Computed values

AK13 gives the lithium silver gold fluoride Li3Ag2AuF6 (space group #12) a me* of 1.69 mₑ. LDA predicts that the Rh-Cu-Al compound RhCuAl4 (space group #166) has a calculated VBM–CBM gap of 0.00 eV. r2SCAN gives the La-Sc-Ni-Sn compound LaScNi2Sn2 (space group #164) a cell volume per atom of 20.9 Å³ per atom. r2SCANh predicts that Cd5SSe4 (space group #160) has a calculated lowest direct band-gap energy E_dir of 1.597 eV. r2SCAN predicts that delafossite AgAlO2 (space group #166) (-1.6% biaxial strain in the (0001) plane) has a lowest q = 0 optical phonon frequency ν_opt (minus sign if imaginary) of 93.70 cm⁻¹, a directionally averaged lattice thermal conductivity κL at room temperature of 58.30 W/m·K, a κL (⊥ c, 300 K) of 64.02 W/m·K, a κL along the c axis at room temperature of 46.86 W/m·K and an average lattice thermal conductivity of the isotopically pure crystal at room temperature of 59.10 W/m·K. PBEsol predicts that NaAgF2 (space group P63/mmc) has a lowest q = 0 optical phonon frequency ν_opt (minus sign if imaginary) of 43.69 cm⁻¹, a one-third of the trace of the high-frequency dielectric tensor of 2.940, a directionally averaged long-wavelength refractive index of 1.714 and a birefringence Δn (ne − no) of -0.092. HSE06 predicts that AlB3GaN5 (space group #160) (at 5 GPa) has a lowest q = 0 optical phonon frequency ν_opt (minus sign if imaginary) of 128.6 cm⁻¹. PBEsol gives CoLi2O2S2Sr2 (space group #139) (+1.5% uniaxial strain along [001], other dimensions held) a calculated VBM–CBM gap of 0.00 eV. PBEsol predicts that Ba2SiGeO6 (space group P21) has a me* of 0.43 mₑ. optB88-vdW gives VFe2ScN (space group P4/mmm) (remark: doubtful: it includes the strain energy of another functional's geometry) a ΔEf of -0.40 eV per atom. HSE06 predicts that the In-Ni-Sn compound InNiSn (space group #129) has a calculated VBM–CBM gap of 0.00 eV. r2SCAN gives As6Cu2GePb3 (space group #1) a cell volume per atom of 26.0 Å³ per atom. LDA gives MgZnGe2O6 (space group R3) a ΔEf of -2.21 eV per atom. r2SCAN predicts that SrMgPt2Ga4 (space group Amm2) has a calculated VBM–CBM gap of 0.00 eV. optB88-vdW predicts that Lu2IClBr4 (space group P1) (remark: doubtful) has a hole effective mass (harmonic mean over directions) of 1.743 mₑ. HSE06 gives the Mg-Sc compound Mg3Sc (space group #194) a calculated VBM–CBM gap of 0.00 eV. LDA predicts that NbPt2S6Se2Ta (space group #8) has an electronic DOS in a window of about ±0.4 eV centered on the Fermi energy of 0.428 states/eV per atom. PBEsol0 gives InMnGaF6 (space group P312) (+3% biaxial strain in the (0001) plane, other dimensions held) a calculated VBM–CBM gap of 5.28 eV. LDA (VWN) gives 1T-HfSe2 (+0.5% uniaxial strain along [0001]) a calculated VBM–CBM gap of 0.34 eV. When unstrained HfSe2 (P-3m1) is measured, the band gap is 1.1 eV. HSE06 predicts that N2STi2 (space group #139) has a calculated VBM–CBM gap of 1.15 eV. HISS gives AsGa4P3 (space group #156) a calculated lowest direct band-gap energy E_dir of 2.163 eV. r2SCAN+D3(BJ) gives Br2HY (space group #194) (-1.2% biaxial strain in the (0001) plane) a lowest q = 0 optical phonon frequency ν_opt (minus sign if imaginary) of 18.20 cm⁻¹. r2SCAN50 gives AsFO (space group #33) (+3% uniaxial strain along [001]) a calculated lowest direct band-gap energy E_dir of 8.489 eV. HSE06 predicts that Hf2Zr3VN6 (space group P-62m) has a ΔEf of -1.67 eV per atom. HISS gives the Ta-Ti-Mo compound TaTi3Mo4 (space group #47) (remark: doubtful: it relaxed to a cell whose proportions differ from the given one's by over 8%) a calculated VBM–CBM gap of 0.00 eV. HSE12s+SOC gives Co2Cu2In2TiZr (space group #115) (+1.6% biaxial strain in the (110) plane) a calculated VBM–CBM gap of 0.00 eV. HSE06 gives the potassium vanadium selenide K3VSe4 (space group #217) (on the lattice of Tl3VSe4) a calculated VBM–CBM gap of 1.99 eV. vdW-DF-C09 gives Hf2S4Se2Sn (space group #8) a hole effective mass (harmonic mean over directions) of 0.922 mₑ. r2SCAN gives AlNTi2 MAX phase a phonon-limited in-plane resistivity ρab at room temperature of 16.21 μΩ-cm, a phonon-induced electrical resistivity in the c direction at room temperature of 24.35 μΩ-cm, a λ of 0.281 and an electron mean free path at room temperature of 8.132 nm. Experiment gives AlNTi2 (P63/mmc) a resistivity of 35.002 μΩ cm (MAX phase, polycrystal, conductivity of a pellet) and a resistivity of 34.3 μΩ cm (300 K, residual resistivity ratio 2.8). MS-PBEl predicts that chalcopyrite AgSe2Tl has a ΔEf of -0.15 eV per atom. PBEsol predicts that As2InN2Sb3 (space group #156) (remark: doubtful: it relaxed to a cell whose proportions differ from the given one's by over 8%; without LO-TO splitting) has a maximum zone-center phonon frequency (no LO-TO splitting) of 534 cm⁻¹. MACE-MPA-0 (machine-learned potential) gives BaHfNbO6Sr (space group #216) a cell volume per atom of 14.3 Å³ per atom.